First-principles data

With PBE+D3(BJ), we obtain for Ga₂TeSe (space group R3m) (under 3 GPa pressure) a volume per atom of 25.1 A^3/atom. With rVV10, we obtain for Zr₄SSe₄Te₃ (space group Pm) a mean distance d_avg of the 6 nearest atoms from the Zr site of 2.806 Å. Calculations on TeBr₂ (space group P4₂/mnm) with DFT (LDA) yield a theoretical E_g^dir of 0.617 eV. With DFT-PBEsol, we obtain for Ba₃ZrHf₂O₉ (space group P4/mmm) a static relative permittivity of 49.1. Calculations on MnNBr (space group P-6m2) (at 4 GPa) with rVV10 (remark: not the ground state) yield a magnetic moment of 1.32 μB/atom. Calculations on Cd₂SSe (space group P3m1) (ordering with P3m1 symmetry, 17% of pairs unlike) with RPBE yield a volume per atom of 29.2 A^3/atom. With GW (G0W0@PBE), we obtain for alpha-MoTe₂ a theoretical bandgap of 0.97 eV. In the lab, MoTe2 (P63/mmc) shows a band gap of 1.0 eV (2H). Calculations on cubic perovskite PbTiO₃ with DFT-PBEsol yield a directionally averaged hole effective mass (harmonic mean) of 0.410 m_0. With DFT (LDA), we obtain for TbNiSb (space group F-43m) a lattice constant a of 6.218 Å, a ρ of 9.374 g/cm³ and an average nearest-neighbour interatomic distance of 2.693 Å. In experiments on it, a = 6.304 Å (MgAgAs type (half-Heusler)). Calculations on SD-Li₂PNO₂ (biaxially strained by +3% in the (010) plane) with DFT-PBEsol yield a static relative permittivity of 7.0. Calculations on W2Mo2Se7Te (space group Cm) (+0.75% biaxial strain in the (100) plane) with GFN1-xTB (tight binding) (remark: doubtful: it relaxed to a cell whose proportions differ from the given one's by over 8%) yield a strain energy of 1.080 meV per atom and a mean in-plane stress (negative in compression) of 1.196 GPa. With MACE-MPA-0 (machine-learned potential), we obtain for SnGe₃S₂Se₂ (space group Imm2) a lowest zone-center optical phonon frequency (negative if imaginary) of -115.6 cm⁻¹. With vdW-DF-cx, we obtain for a 2D slab of WZrS₄ a WF of 6.06 eV. With DFT-PBEsol, we obtain for Li₂PdO₂ (space group Immm) a longest Li bond length in the first coordination shell of 2.039 Å. With GFN1-xTB (tight binding), we obtain for NiSi₂ (space group Fm-3m) (uniaxially strained by +2.4% along [001]) (remark: without LO-TO splitting) a maximum zone-center phonon frequency (no LO-TO splitting) of 203 cm⁻¹. With GFN1-xTB (tight binding), we obtain for Ge3Si (space group P63mc) a lowest zone-center optical phonon frequency (negative if imaginary) of 43.85 cm⁻¹. With DFT-PBEsol, we obtain for Sc₃Ga₂N₅ (space group C2/m) (biaxially strained by -2.25% in the (100) plane) a longest Sc bond length in the first coordination shell of 2.252 Å and an out-of-plane strain ε_⊥ for the (100) orientation of 1.514 %. With DFT-r2SCAN, we obtain for pyrite-type RuS₂ (space group Pa-3) (under 9 GPa pressure) a directionally averaged hole effective mass (harmonic mean) of 0.923 m_0. Calculations on CaZnAsI (space group R3m) with DFT-PBE yield a lowest zone-center optical phonon frequency (negative if imaginary) of 58.00 cm⁻¹. Calculations on Mo₄SSe₇ (space group Pm) (uniaxially strained by +2% along [100], zero transverse strain) with GFN1-xTB (tight binding) (remark: doubtful: it relaxed to a cell whose proportions differ from the given one's by over 8%) yield a directionally averaged hole effective mass (harmonic mean) of 1.252 m_0, a strain energy of 3.067 meV per atom and a uniaxial stress σ (positive in tension) of 2.399 GPa. Calculations on Au₃AgSn₄ (space group P2/m) with PET-OMat-S (machine-learned potential) yield a G_H of 18.86 GPa and a Hill-averaged Young's modulus of 51.85 GPa. With DFT-PBE, we obtain for Sc6CdB2Sb (space group P4/mmm) a DOS near E_F (about ±0.2 eV) of 0.731 states/eV per atom. Calculations on Hf₂SnSiO₈ (space group I-4m2) with HSEsol yield a theoretical E_g^dir of 5.233 eV. With PET-OMAD-S (machine-learned potential), we obtain for Cd₃Zn₃C₂Te₂ (space group Cmm2) (biaxially strained by +1.2% in the (001) plane) a volume per atom of 19.8 A^3/atom. Calculations on InAlO₃ (space group Pm-3m) (under 9 GPa pressure) with MACE-MPA-0 (machine-learned potential) yield a volume per atom of 9.8 A^3/atom. Calculations on Pb₄SSe₂Te (space group Pmm2) with PET-OMat-S (machine-learned potential) yield a volume per atom of 31.2 A^3/atom. Calculations on AgInSn (space group I4mm) with PBE+D3(BJ) (remark: doubtful) yield a DOS near E_F (about ±0.2 eV) of 0.457 states/eV per atom and an average electron speed at the Fermi level of 10.72 10⁵ m/s. With DFT-r2SCAN, we obtain for WMoO₄ (space group Cmmm) a formation enthalpy of -2.04 eV/atom. Calculations on W3MoO12 (space group P4/mmm) (+1.2% biaxial strain in the (110) plane) with SevenNet-0 (machine-learned potential) yield a volume per atom of 14.6 A^3/atom. With DFT-r2SCAN, we obtain for BaAu4P2 (space group R-3m) (remark: doubtful: it includes the strain energy of another functional's geometry) a formation enthalpy of -0.30 eV/atom. With MACE-MPA-0 (machine-learned potential), we obtain for Ta₃W₂C₅ (space group Immm) (biaxially strained by -0.5% in the (001) plane) a volume per atom of 10.8 A^3/atom. Calculations on CoSn₂ (space group I4/mcm) with DFT-PBE yield a volume per atom of 18.6 A^3/atom. As measured, it has a volume of 18.42 Å³/atom (diffraction).